Computed values

- PtS<sub>2</sub> (platinum disulfide) (space group P6<sub>3</sub>mc, #186): GW (G0W0 from PBE) calculated smallest direct gap 1.551 eV
- ordered GaTe<sub>0.5</sub>Se<sub>0.5</sub> (space group P-6m2, #187), -2% uniaxial deformation along [11-20]: HSE06 calculated smallest direct gap 1.073 eV [experiment: GaTe0.5Se0.5 (alloy, monoclinic, C2/m): band gap = 1.8 eV (nanostructure, photoluminescence)]
- ScB<sub>7</sub>P<sub>8</sub> (space group P-6m2, #187): PBE+D3(BJ) calculated smallest direct gap 0.176 eV
- KNiPS<sub>4</sub> (space group P4<sub>2</sub>/mnm, #136), biaxially strained by +2% in the (001) plane: TPSS calculated smallest direct gap 1.006 eV
- chalcopyrite lithium aluminum telluride, keeping the LiGaTe<sub>2</sub> lattice: mBJ calculated smallest direct gap 3.173 eV
- rutile germanium dioxide, biaxially strained by +0.5% in the (001) plane: HSE06@PBE calculated smallest direct gap 2.919 eV [experiment: unstrained GeO2 (rutile, P42/mnm): band gap = 4.6 eV]
- Pb5Se3Te2 (space group C2/m): PBEsol calculated smallest direct gap 0.373 eV
- AuBiF<sub>4</sub> (space group Cmmm, #65): HSE06@PBE calculated smallest direct gap 1.814 eV
- Ca<sub>6</sub>N<sub>2</sub>PSb (space group P4/mmm, #123), keeping the Ca<sub>6</sub>N<sub>2</sub>PAs lattice: PBEsol calculated smallest direct gap 0.406 eV
- ordered GaP<sub>0.75</sub>Sb<sub>0.25</sub> (space group Amm2, #38): LDA (remark: doubtful: the gap is so narrow that the bands may be crossed or inverted) calculated smallest direct gap 0.079 eV
- Ge<sub>2</sub>GaSbTe<sub>5</sub> (space group Cm, #8): r2SCAN calculated smallest direct gap 0.465 eV
- Rb2NiTe2 (space group Immm), -1% uniaxial strain along [010]: PBE0 calculated smallest direct gap 2.759 eV
- ordered Hf<sub>0.5</sub>Zr<sub>0.5</sub>O<sub>2</sub> (space group P-4m2, #115): WC calculated smallest direct gap 4.295 eV
- CH (space group P-3m1), +1.5% shear strain between [11-20] and [1-100]: GW (G0W0 from PBE) calculated smallest direct gap 5.660 eV
- GeSc4Te7 (space group P-3m1): LAK calculated smallest direct gap 1.147 eV
- rock-salt CaS (space group Fm-3m), +1% uniaxial strain along [001]: B3LYP calculated smallest direct gap 4.789 eV [experiment: unstrained CaS (Fm-3m): smallest direct gap = 5.3 eV]